* Cu$_4$ZnCdSi$_2$S$_4$Se$_4$ [P1, No. 1], under uniaxial strain of +1% in the [010] direction: PBEsol hole conductivity effective mass (directional harmonic mean) 0.348 m_e, energy difference ΔE with respect to the unstrained lattice 0.490 meV/atom, uniaxial stress (+ tensile, − compressive) 0.836 GPa
* Rb$_4$SnPb$_3$Br$_{12}$ [I4/m, No. 87]: HSE03 theoretical VBM–CBM gap 2.0 eV
* CoNi$_7$Si$_2$Ge$_2$ [Pm, No. 6], biaxially strained by +1% in the (010) plane: PET-OMat-S (machine-learned potential) volume per atom 12 Å^3/atom
* MnAlB [Cmmm, No. 65], at the lattice parameters of MnGaB: optB86b-vdW density of states within about 0.2 eV of the Fermi energy 0.475 states/eV per atom
* RbCuF$_6$ [R$\bar{3}$, No. 148]: PET-MAD-S 1.6 (machine-learned potential) lowest optical phonon frequency at Γ (imaginary shown as negative) 38.28 cm⁻¹
* Fe$_7$Mn [Pmmm, No. 47]: PBEsol compression modulus 232 GPa
* AuTaCl$_6$ [R$\bar{3}$, No. 148]: SevenNet-0 (machine-learned potential) elastic stiffness coefficient c$_{11}$ -4.07 GPa, elastic stiffness coefficient c$_{12}$ 29.14 GPa, elastic stiffness coefficient c$_{13}$ 9.41 GPa, elastic stiffness coefficient c$_{33}$ 24.89 GPa, elastic stiffness coefficient c$_{44}$ -39.83 GPa
* HfZrCu$_2$Ga$_2$ [P$\bar{6}$m2, No. 187], P$\bar{6}$m2 site ordering, fraction of unlike pairs = 25%: MGGAC density of states within about 0.4 eV of the Fermi energy 0.473 states/eV per atom
* C$_{12}$H$_{10}$CuN$_{12}$ [P$\bar{1}$, No. 2], biaxially strained by +1.5% in the (001) plane: LDA net spin moment 0.0 μB/atom
* Ir$_4$SiGe [Pmn2$_1$, No. 31]: r2SCAN crystal density 17.37 g/cc, avg. NN distance r$_{NN}$ 2.453 Å, cell parameter a 4.024 Å, cell length b 5.344 Å, c 7.732 Å, average Ir-site bond length (13 nearest neighbors) 2.762 Å
* Co$_2$Pt$_3$ [R$\bar{3}$m, No. 166], at the lattice parameters of Ir$_2$Pt$_3$: PBEsol theoretical VBM–CBM gap 0.0 eV
* MgZn$_3$Se$_4$ [P$\bar{4}$3m, No. 215]: HSE06 theoretical VBM–CBM gap 2.6 eV
* Nb$_3$TiC$_2$Sn$_2$ [P3m1, No. 156]: OFR2 volume per atom 15 Å^3/atom
* Cd$_3$Pb$_2$Se$_5$ [Imm2, No. 44]: mBEEF effective mass of electrons 0.64 m_e
* Ta$_5$Al [Cmmm, No. 65], under uniaxial strain of +0.75% in the [010] direction: PBEsol density of states within about 0.2 eV of the Fermi energy 0.940 states/eV per atom, energy difference ΔE with respect to the unstrained lattice 0.489 meV/atom, uniaxial stress (+ tensile, − compressive) 1.244 GPa
* Ca$_3$Sc$_3$Sn$_2$TaO$_{14}$ [P321, No. 150], at p = 12 GPa: HSE06+BSE binding energy E$_{bind}$ of the lowest momentum-direct exciton 0.621 eV, photon energy of the first optically allowed exciton resonance 4.269 eV, n(589 nm) with excitonic effects 2.041
* Ga6AlP6Sb [R3m]: PBEsol volume per atom 21 Å^3/atom
* YSc$_2$Ga$_2$N$_5$ [R3m, No. 160], at the lattice parameters of YSc$_2$In$_2$N$_5$: r2SCAN avg. NN distance r$_{NN}$ 2.300 Å, average Ga-site bond length (6 nearest neighbors) 2.278 Å
* VOF2 [Imm2], spins up-up-down-down: B3LYP net spin moment 0.0 μB/atom
* AuAgIn$_2$ [P3m1, No. 156], at p = 2 GPa: PBEsol density of states within about 0.2 eV of the Fermi energy 0.333 states/eV per atom
* HfMo2TiO8 [P2/m]: SCAN net spin moment 0.3 μB/atom
* 4H-Ge [P63/mmc]: BLYP lowest optical phonon frequency at Γ (imaginary shown as negative) 47.51 cm⁻¹
* SnSi$_4$O$_9$ [C2, No. 5], at p = 4.5 GPa: r2SCAN theoretical minimum direct band gap 3.700 eV
* Sr$_5$CaO$_6$ [C2/m, No. 12], biaxially strained by -2% in the (010) plane: LDA theoretical VBM–CBM gap 3.0 eV
* EuCu4Sn2 [I4/mcm]: PBEsol ΔH$_f$ -0.3 eV per atom
* C4H4N8O2 [P21/c], +1.2% uniaxial strain along [001]: rVV10 volume per atom 10 Å^3/atom [experiment: unstrained C4H4N8O2 (P21/c): volume 10.03 Å³/atom (153 K, diffraction)]
* Hf$_5$Ni$_3$ [P4/mmm, No. 123]: r2SCAN density of states within about 0.2 eV of the Fermi energy 0.790 states/eV per atom
* AuPdNiGa [Pmmm, No. 47]: LDA lowest optical phonon frequency at Γ (imaginary shown as negative) 83.66 cm⁻¹
* Ag$_4$Zn$_2$SnSiO$_8$ [P1, No. 1], biaxially strained by -1.6% in the (100) plane: r2SCAN theoretical minimum direct band gap 0.553 eV
* Mn$_6$BGe$_2$ [P$\bar{6}$2m, No. 189], under uniaxial strain of +1% in the [11$\bar{2}$0] direction: PBEsol net spin moment 0.8 μB/atom
* wurtzite GaAs [P63mc], +1.8% shear strain between [0001] and [1-100]: PBEsol+D3(BJ) effective mass of electrons 0.04 m_e [experiment: unstrained GaAs (zinc blende, F-43m): electron mass 0.067 m_e (0 K)]
* XeC$_2$O$_4$F$_2$ [C2/m, No. 12], at p = 6 GPa: PET-MAD-S 1.6+D3(BJ) (machine-learned potential) volume per atom 13 Å^3/atom